DFT results

crystal & space group & case & experimental value & method & remark & V/N [Å³ per atom] \\
\hline
Rh4CoNiZn6 & No. 139 & - & - & MACE-MPA-0 (machine-learned potential) & - & 13.3 \\
ordered Ga0.875Al0.125N & No. 8 & at 2 GPa & - & r2SCAN & - & 11.2 \\
NaLiRu2O6 & C2 & - & - & MACE-MPA-0 (machine-learned potential) & doubtful: it relaxed to a cell whose proportions differ from the given one's by over 8% & 12.9 \\
Ca2BiInS5 & No. 36 & - & - & HSE06 & - & 23.6 \\
W3CrO12 & Cm & - & - & PET-OMat-S (machine-learned potential) & - & 14.1 \\
VNbO5 & No. 129 & +0.75% uniaxial strain along [100] & - & PET-OMAD-S+D3(BJ) (machine-learned potential) & - & 12.8 \\
HfTi2SSe5 & No. 156 & - & - & r2SCAN+rVV10 & - & 22.7 \\
TiS5 & No. 63 & - & - & r2SCAN+D3(BJ) & - & 20.1 \\
Mg4LaAl3 & No. 123 & -1% biaxial strain in the (100) plane & - & PBEsol & - & 23.4 \\
Pb3O4 & Pbam & -0.5% biaxial strain in the (001) plane & unstrained Pb3O4 (P42/mbc): volume 18.20 Å³/atom (293 K, diffraction) & HSE06 & - & 17.3 \\
Mg2ZnAs2 & No. 72 & +1.5% uniaxial strain along [001] & - & PBEsol & - & 19.6 \\
Ba3Al2In4 & No. 12 & - & - & PBEsol & - & 31.0 \\
TiCoPtAl & No. 216 & - & - & EAM (force field) & - & 14.8 \\
LiInGeS4 & No. 82 & - & - & PBEsol+D3 & - & 22.4 \\
Al7P4Sb3 & No. 146 & -1% biaxial strain in the (11-20) plane & - & PET-OMat-S (machine-learned potential) & - & 24.0 \\
ordered Ta0.2Nb0.8Ru & No. 10 & - & - & PET-OMat-S (machine-learned potential) & - & 16.1 \\
ScPtCuTl & F-43m & - & - & PET-OMat-S (machine-learned potential) & - & 17.9 \\
Cd6S4SeTe & No. 156 & - & - & r2SCAN & - & 27.5 \\
LaCuPb & No. 186 & -0.75% biaxial strain in the (10-10) plane & - & PET-OMAD-S (machine-learned potential) & - & 24.2 \\
Ca2PdAu3In2 & No. 156 & - & - & PBEsol & - & 21.2 \\
BaSrNiSbO6 & No. 216 & - & - & r2SCAN & - & 12.5 \\
In5SbTe9 & No. 157 & - & - & rev-vdW-DF2 & - & 31.8 \\
Cr3GaC2 & No. 194 & - & - & HISS & doubtful & 11.4 \\
CuInSnTe4 & No. 74 & - & - & PBEsol & - & 29.4 \\